Computed values

Compound & Symmetry & Case & Functional & Remark & Result & expt. \\
\hline
Mg$_{3}$CoV$_{16}$O$_{36}$ & I4 & - & r2SCAN+U & - & bulk modulus B 81 GPa & - \\
LiInTe$_{2}$ & I$\bar{4}$2d & - & HSE06+D3 & - & cell volume per atom 30.8 Å^3/atom & - \\
Mg$_{2}$Pt$_{2}$Ga & Immm & - & r2SCAN meta-GGA & - & ρ 9.76 g/cm³; E$_{compound}$ − E$_{competing}$ phases -2 meV/atom; E$_{coh}$ 4.36 eV/atom; density of states at the Fermi level 0.29 per eV per atom & - \\
La$_{2}$Ir$_{2}$Sn & P4/mbm & - & r2SCAN+rVV10 & - & heat of formation -0.72 eV/atom & - \\
Pd$_{7}$Se$_{4}$ (001) & P2$_{1}$2$_{1}$2 & - & r2SCAN+rVV10 & - & surface energy σ 1.09 J/m^2 & - \\
perovskite CaIrO$_{3}$ & - & - & r2SCAN meta-GGA & - & cell volume per atom 11.4 Å^3/atom & CaIrO3 (Cmcm): volume 11.31 Å³/atom (293 K, diffraction) \\
Mg$_{2}$Ga$_{2}$Se$_{5}$ & P$\bar{3}$m1 & - & r2SCAN meta-GGA & - & cell volume per atom 23.8 Å^3/atom & - \\
Hf$_{4}$C$_{3}$Sb & P6$_{3}$/mmc & - & r2SCAN+rVV10 & - & elongation of the Wulff shape 1; flatness of the crystal's equilibrium form 1.47; area fraction of the dominant facet family in the Wulff shape 40 %; ⟨γ⟩_Wulff 1.91 J/m^2; formation energy of a 5 nm nanoparticle -0.759 eV/atom; equilibrium crystal shape (ECS) sphericity Ψ 0.87 & - \\
ZrTiAs & I4/mmm & H at an interstitial site (H$_\text{i}$) & r2SCAN meta-GGA & - & E$_{bind}$ (single H interstitial) 0.75 eV; volume change on inserting one H atom 1.0 Å³; change in total magnetization of the cell upon insertion of one H atom 0.00 μB & - \\
Y$_{4}$ThN$_{5}$ (001) & I4/m & - & r2SCAN+rVV10 & - & vacuum work function 1.70 eV & - \\
CuSi$_{2}$ & Fm$\bar{3}$m & - & r2SCAN meta-GGA & - & heat of formation 0.25 eV/atom & - \\
SrSc$_{4}$Pd$_{5}$ & P4/mmm & - & r2SCAN meta-GGA & - & total magnetic moment per atom 0.00 Bohr magnetons per atom & - \\
Hg2CdTe3 & Cc & interstitial Ag & r2SCAN+rVV10 & - & E$_{bind}$ (single Ag interstitial) -1.29 eV; volume change on inserting one Ag atom 18.2 Å³; change in total magnetization of the cell upon insertion of one Ag atom 0.00 μB & - \\
Mg$_{2}$InSbN$_{4}$ & Pc & - & r2SCAN meta-GGA & - & bulk modulus B 129 GPa & - \\
BaMg6Zn4 & P-6m2 & (10-10) surface & r2SCAN meta-GGA & - & adsorption energy of intact CH$_{4}$ (r²SCAN) -0.14 eV & - \\
Cu$_{7}$Ga$_{5}$ & P$\bar{1}$ & - & r2SCAN meta-GGA & - & modulus of rigidity (G) 53 GPa; modulus of elasticity 140 GPa & - \\
TiGeSi (131) & Cmcm & - & r2SCAN meta-GGA & - & surface energy σ 1.22 J/m^2 & - \\
Fe$_{3}$Ni$_{3}$B$_{2}$ & P2$_{1}$ & - & r2SCAN meta-GGA & - & cell volume per atom 9.6 Å^3/atom & - \\
CaTaPd$_{6}$ & P4/mmm & - & r2SCAN meta-GGA & - & total magnetic moment per atom 0.00 Bohr magnetons per atom & - \\
Ti$_{3}$V$_{2}$Si$_{3}$ & P6$_{3}$/mcm & - & r2SCAN, with faces that a learned potential relaxed and DFT didn't & - & energy of formation of a 5 nm nanocrystal based on surface slabs optimised with an ML potential instead of DFT -0.499 eV/atom & - \\
Fe$_{7}$Ni (321) & Im$\bar{3}$m & - & r2SCAN meta-GGA & - & surface energy σ 2.66 J/m^2 & - \\
HfZr$_{5}$N$_{6}$ (131) & C2/m & - & r2SCAN meta-GGA & on (131), O next to Zr, H to N and Zr & H$_{2}$O dissociation barrier relative to the adsorbed molecule at the r2SCAN level 0.15 eV; transition-state energy E$_{TS}$ for dissociative adsorption of H$_{2}$O (r²SCAN) -0.532 eV & - \\
Ge$_{3}$P$_{4}$ & P$\bar{4}$3m & - & HSE06 hybrid DFT & - & heat of formation 0.03 eV/atom & - \\
Hf$_{3}$IrN (130) & Cmcm & - & r2SCAN meta-GGA & - & surface energy σ 1.96 J/m^2 & - \\
Zr$_{2}$TiN$_{3}$ & P$\bar{3}$m1 & - & r2SCAN meta-GGA & - & cell volume per atom 11.2 Å^3/atom & - \\
MoUO5 & Pcca & - & r2SCAN+U & - & heat of formation -2.75 eV/atom & - \\
Ag$_{4}$CdGe$_{2}$S$_{7}$ & Cc & - & HSE06 hybrid DFT & - & calculated direct gap E$_{g}$^dir 1.95 eV; calculated band-gap energy (incl. SOC) 1.88 eV & - \\
monoclinic Dy$_{2}$O$_{3}$ & - & - & r2SCAN meta-GGA & - & cell volume per atom 13.7 Å^3/atom & Dy2O3 (Ia-3): volume 15.01 Å³/atom (diffraction) \\
Pb$_{27}$CrSn$_{8}$Te$_{36}$ & Amm2 & - & HSE06 hybrid DFT & - & calculated band gap 0.64 eV & - \\
Cu2HgSnTe4 & I-42m & (112) surface & r2SCAN+rVV10 & - & surface energy σ 0.45 J/m^2 & - \\
Ag$_{4}$SbSe$_{5}$ & I4/m & - & r2SCAN meta-GGA & - & ρ 7.24 g/cm³; E$_{compound}$ − E$_{competing}$ phases 27 meV/atom; E$_{coh}$ 2.80 eV/atom; density of states at the Fermi level 0.49 per eV per atom & - \\
Zr$_{4}$Co$_{2}$N & Fd$\bar{3}$m & - & r2SCAN meta-GGA & - & ρ 7.33 g/cm³; E$_{compound}$ − E$_{competing}$ phases 55 meV/atom; E$_{coh}$ 6.01 eV/atom; density of states at the Fermi level 0.52 per eV per atom & - \\